AlSc3GaN5 (Cm, no. 8)
functional: r²SCAN
theoretical minimum direct band gap: 1.866 eV

MoLaNaO5 (P4/nmm, no. 129), at 3 GPa
functional: HSE06@PBE
theoretical minimum direct band gap: 4.980 eV

CrO3 (Ama2)
functional: HSE
theoretical minimum direct band gap: 3.445 eV
measured: optical gap = 2.0 eV

HfCl4 (P2/c)
functional: HSE06@PBE
theoretical minimum direct band gap: 5.500 eV

Ti2ZrPb3O9 (Cmm2, no. 35), at 5 GPa
functional: HSE
theoretical minimum direct band gap: 4.171 eV

YGa2B3N6 (P3m1, no. 156)
functional: TPSS
theoretical minimum direct band gap: 1.111 eV

ZrTi3O8 (Immm), -1% biaxial strain in the (001) plane
functional: WC
theoretical minimum direct band gap: 2.151 eV

14H-SiC
functional: PBE0@PBE
theoretical minimum direct band gap: 4.627 eV
measured: SiC (cubic, F-43m): smallest direct gap = 6.0 eV (300 K)

TiO2(B) (C2/m)
functional: GGA-PBE
theoretical minimum direct band gap: 2.901 eV
measured: TiO2 (anatase, I41/amd): smallest direct gap = 3.5 eV

InTe (C2/m, no. 12)
functional: HSE06@PBE
remark: doubtful: the step to a band edge, which was taken from another method's bands, may not hold here
theoretical minimum direct band gap: 0.620 eV
measured: InTe (tetragonal TlSe-type, I4/mcm): band gap = 0.4 eV (77 K, scanning tunnelling spectroscopy)

BaSrTi2O6 (P4/mmm)
functional: HSE
theoretical minimum direct band gap: 3.308 eV
measured: BaSrTi2O6 (alloy, Pm-3m): smallest direct gap = 3.96 eV (film, optical transmittance)

ordered Mg0.5Cd0.5Se (R3m, no. 160)
functional: HSE
theoretical minimum direct band gap: 2.075 eV